First-principles data

In experiments on InF3 (R-3c), a = 5.419, c = 14.43 Å (VF3 type). At the DFT (PBEsol) level, InF3 (R-3c) (remark: doubtful) shows a lattice constant a of 5.406 Å and a lattice constant c of 14.44 Å.
According to r2SCAN meta-GGA, AsCuN2 (Fdd2) (I-42d ordering) has a lattice constant a of 6.512 Å, a lattice constant b of 6.512 Å, a lattice constant c of 8.413 Å, a density of 6.200 g/cm³ and a mean distance to the nearest neighbour of 1.882 Å.
According to r2SCAN meta-GGA, BPt2 (P6_3/mmc) has a lattice constant a of 2.924 Å, a lattice constant c of 10.35 Å, a density of 17.37 g/cm³ and a mean distance to the nearest neighbour of 2.184 Å.
At the r2SCAN meta-GGA level, Al4Ni3Ru2W (P4mm) (uniaxially strained by +2% along [110]) shows a lattice constant a of 2.962 Å, a lattice constant c of 14.62 Å, a density of 8.675 g/cm³, a mean distance to the nearest neighbour of 2.512 Å, a shortest distance from Ni to its first shell of neighbours of 2.462 Å and a longest distance from Ni to its first shell of neighbours of 2.962 Å.
Experiment gives SiO2 (P43212) a = 7.462, c = 8.596 Å (powder, 298 K, synchrotron X-ray diffraction). Experiment gives SiO2 (amorphous, fused quartz) a density of 2200 kg/m³ (298 K). According to DFT (PBEsol), keatite (silicon dioxide) has a lattice constant a of 7.535 Å, a lattice constant c of 9.093 Å, a density of 2.319 g/cm³, a mean distance to the nearest neighbour of 1.615 Å, a shortest distance from Si to its first shell of neighbours of 1.612 Å and a longest distance from Si to its first shell of neighbours of 1.623 Å.
According to HSE06 hybrid DFT, Cu4GeSe8SnZn2 (C2) (P = 1.5 GPa) (remark: doubtful: the cell may not be fully relaxed) has a lattice constant a of 7.968 Å, a lattice constant b of 11.18 Å, a lattice constant c of 7.975 Å, a density of 5.646 g/cm³, a mean distance to the nearest neighbour of 2.413 Å and a change in volume of -2.635 %.
According to r2SCAN+D3(BJ), C9H5N (P-1) (-0.75% biaxial strain in the (001) plane) has a lattice constant a of 3.733 Å, a lattice constant b of 8.711 Å, a lattice constant c of 10.21 Å, a density of 1.312 g/cm³, a mean distance to the nearest neighbour of 1.147 Å and a shortest distance from H to its first shell of neighbours of 1.080 Å.
At the r2SCAN meta-GGA level, Sc5SiTe4 (I4/m) (+3% biaxial strain in the (001) plane) shows a lattice constant a of 9.523 Å, a lattice constant c of 5.712 Å, a density of 4.893 g/cm³, a mean distance to the nearest neighbour of 2.749 Å, a shortest distance from Sc to its first shell of neighbours of 2.615 Å and a longest distance from Sc to its first shell of neighbours of 3.371 Å.
At the r2SCAN meta-GGA level, Br6MoRb (R-3m) shows a lattice constant a of 10.10 Å, a lattice constant c of 9.054 Å, a density of 4.117 g/cm³ and a mean distance to the nearest neighbour of 2.650 Å.
As measured, TcF6 (cubic, Im-3m) at ambient pressure has a density of 3 g/cm³ (298 K). According to r2SCAN+D3(BJ), technetium hexafluoride (TcF6) (R-3) (P = 4 GPa) has a lattice constant a of 4.659 Å, a density of 4.359 g/cm³, a mean distance to the nearest neighbour of 1.820 Å, a shortest distance from Tc to its first shell of neighbours of 1.820 Å and a longest distance from Tc to its first shell of neighbours of 1.820 Å.
According to DFT (PBEsol), La2Pd3PtAgGa3 (Cm) (-1% biaxial strain in the (001) plane) has a lattice constant a of 8.093 Å, a lattice constant b of 8.154 Å, a lattice constant c of 12.28 Å, a density of 9.629 g/cm³, a mean distance to the nearest neighbour of 2.657 Å and a shortest distance from Pt to its first shell of neighbours of 2.503 Å.
According to r2SCAN meta-GGA, AsC2CdHf4 (P-6m2) has a lattice constant a of 3.351 Å, a lattice constant c of 13.71 Å, a density of 11.53 g/cm³ and a mean distance to the nearest neighbour of 2.451 Å.
At the r2SCAN+rVV10 level, Br6RuTi (P-31m) shows a lattice constant a of 6.473 Å, a lattice constant c of 5.985 Å, a density of 4.804 g/cm³, a mean distance to the nearest neighbour of 2.517 Å, a shortest distance from Ru to its first shell of neighbours of 2.516 Å and a longest distance from Ru to its first shell of neighbours of 2.516 Å.
According to r2SCAN meta-GGA, BiCa4PS (I4mm) (P = 1 GPa) has a lattice constant a of 5.065 Å, a lattice constant c of 15.81 Å, a density of 3.539 g/cm³, a mean distance to the nearest neighbour of 2.747 Å and a mean distance from the Ca site to its 2 nearest neighbours of 2.723 Å.
Experiment gives RuSc6Te2 (P-62m) a = 7.689, c = 3.835 Å (polycrystal, 1.5 K, neutron diffraction). According to r2SCAN meta-GGA, RuSc6Te2 (P-62m) has a lattice constant a of 7.741 Å, a lattice constant c of 3.849 Å, a density of 5.204 g/cm³ and a mean distance to the nearest neighbour of 2.853 Å.
At the r2SCAN meta-GGA level, Ag6Cu (C2/m) shows a lattice constant a of 12.10 Å, a lattice constant b of 2.907 Å, a lattice constant c of 6.999 Å, a density of 10.20 g/cm³, a mean distance to the nearest neighbour of 2.773 Å and a β of the conventional cell of 109.9 °.
According to r2SCAN meta-GGA, CaAg2Se4 (I41/a) (at 3 GPa) has a lattice constant a of 7.180 Å, a lattice constant c of 12.52 Å, a density of 5.883 g/cm³, a mean distance to the nearest neighbour of 2.554 Å, a shortest distance from Ag to its first shell of neighbours of 2.482 Å and a longest distance from Ag to its first shell of neighbours of 2.503 Å.
According to r2SCAN meta-GGA, Mn6Fe3Co2Ni (Cm) has a lattice constant a of 8.902 Å, a lattice constant b of 7.304 Å, a lattice constant c of 8.533 Å, a density of 9.191 g/cm³, a mean distance to the nearest neighbour of 2.380 Å and a β of the conventional cell of 118.6 °.
Experimentally, Br4Li2Mg (Cmmm) has a = 7.779, b = 11.043, c = 3.865 Å (318 K, neutron powder diffraction, on the paper's own axes). According to HSE06 hybrid DFT, Br4Li2Mg (Cmmm) has a lattice constant a of 7.821 Å, a lattice constant b of 11.04 Å, a lattice constant c of 3.860 Å, a density of 3.565 g/cm³, a mean distance to the nearest neighbour of 2.689 Å and a shortest distance from Br to its first shell of neighbours of 2.661 Å.
At the r2SCAN meta-GGA level, HfZrTi2N4 (R3m) (at 6 GPa) shows a lattice constant a of 3.096 Å, a lattice constant c of 30.27 Å, a density of 8.358 g/cm³, a mean distance to the nearest neighbour of 2.169 Å, a shortest distance from Ti to its first shell of neighbours of 2.132 Å and a longest distance from Ti to its first shell of neighbours of 2.171 Å.
According to DFT (PBEsol), BaGdS2 (R-3m) has a lattice constant a of 4.090 Å, a lattice constant c of 21.09 Å, a density of 5.850 g/cm³, a mean distance to the nearest neighbour of 2.875 Å, a shortest distance from Gd to its first shell of neighbours of 2.800 Å and a longest distance from Gd to its first shell of neighbours of 2.800 Å.
According to r2SCAN meta-GGA, AlGa2InN2P2 (P2) (uniaxially strained by +2% along [010]) has a lattice constant a of 5.059 Å, a lattice constant b of 5.144 Å, a lattice constant c of 5.070 Å, a density of 4.673 g/cm³, a mean distance to the nearest neighbour of 2.107 Å and a shortest distance from P to its first shell of neighbours of 2.299 Å.
According to DFT (PBEsol), Ta3NbFe4Co4Ga4 (P-43m) (+1.5% biaxial strain in the (111) plane) has a lattice constant a of 5.898 Å, a density of 11.12 g/cm³, a mean distance to the nearest neighbour of 2.507 Å, a shortest distance from Ga to its first shell of neighbours of 2.502 Å, a longest distance from Ga to its first shell of neighbours of 2.573 Å and a strain normal to the (111) plane of -1.061 %.
According to r2SCAN meta-GGA, Ge2Ni3RuSi2 (Amm2) has a lattice constant a of 3.075 Å, a lattice constant b of 6.732 Å, a lattice constant c of 9.719 Å, a density of 7.900 g/cm³, a mean distance to the nearest neighbour of 2.366 Å and a shortest distance from Ge to its first shell of neighbours of 2.375 Å.
According to HSE06 hybrid DFT, Cs2S2Se (Cmc2_1) (uniaxially strained by -2% along [001]) has a lattice constant a of 7.910 Å, a lattice constant b of 11.23 Å, a lattice constant c of 8.167 Å, a density of 3.745 g/cm³, a mean distance to the nearest neighbour of 2.745 Å and a shortest distance from S to its first shell of neighbours of 2.214 Å.
According to r2SCAN meta-GGA, ordered Si0.5Sn0.5 (Cm) ((001) in-plane biaxial strain of -1.5%) has a lattice constant a of 11.52 Å, a lattice constant b of 4.172 Å, a lattice constant c of 14.38 Å, a density of 4.232 g/cm³, a mean distance to the nearest neighbour of 2.483 Å and a shortest distance from Sn to its first shell of neighbours of 2.503 Å.
At the r2SCAN meta-GGA level, AlBGa3Sb5 (R3m) ((0001) in-plane biaxial strain of +3%) shows a lattice constant a of 4.351 Å, a lattice constant c of 51.45 Å, a density of 5.053 g/cm³, a mean distance to the nearest neighbour of 2.578 Å, a shortest distance from Ga to its first shell of neighbours of 2.650 Å and a longest distance from Ga to its first shell of neighbours of 2.665 Å.
In the lab, unstrained Sr3V2O8 (R-3m) shows a = 5.621, c = 20.1 Å (diffraction). At the r2SCAN meta-GGA level, Sr3V2O8 (R-3m) (-1.5% uniaxial strain along [1-100]) shows a lattice constant a of 5.562 Å, a lattice constant c of 20.23 Å, a density of 4.484 g/cm³, a mean distance to the nearest neighbour of 1.888 Å, a shortest distance from O to its first shell of neighbours of 1.700 Å and a longest distance from O to its first shell of neighbours of 1.718 Å.
Experimentally, FeB (orthorhombic, Pnma) at ambient pressure has a density of 6.73 g/cm³. According to DFT (PBEsol), iron monoboride (FeB) (I4_1/amd) (P = 10 GPa) has a lattice constant a of 2.868 Å, a lattice constant c of 14.71 Å, a density of 7.318 g/cm³, a mean distance to the nearest neighbour of 1.936 Å and a mean distance from the Fe site to its 7 nearest neighbours of 2.104 Å.
At the r2SCAN meta-GGA level, S4SbSr (P-1) ((001) in-plane biaxial strain of +1.5%) shows a lattice constant a of 5.649 Å, a lattice constant b of 7.091 Å, a lattice constant c of 8.366 Å, a density of 3.530 g/cm³, a mean distance to the nearest neighbour of 2.429 Å and a shortest distance from S to its first shell of neighbours of 2.076 Å.
At the r2SCAN meta-GGA level, AlCo8NbTi2 (Fmmm) ((001) in-plane biaxial strain of +1%) shows a lattice constant a of 6.970 Å, a lattice constant b of 7.389 Å, a lattice constant c of 21.98 Å, a density of 8.063 g/cm³, a mean distance to the nearest neighbour of 2.478 Å and a shortest distance from Nb to its first shell of neighbours of 2.448 Å.
According to r2SCAN+rVV10, Sn3Br4I2 (P-3m1) (-2% biaxial strain in the (0001) plane) has a lattice constant a of 4.297 Å, a lattice constant c of 20.02 Å, a density of 4.821 g/cm³, a mean distance to the nearest neighbour of 3.029 Å, a shortest distance from Br to its first shell of neighbours of 2.985 Å and a longest distance from Br to its first shell of neighbours of 2.994 Å.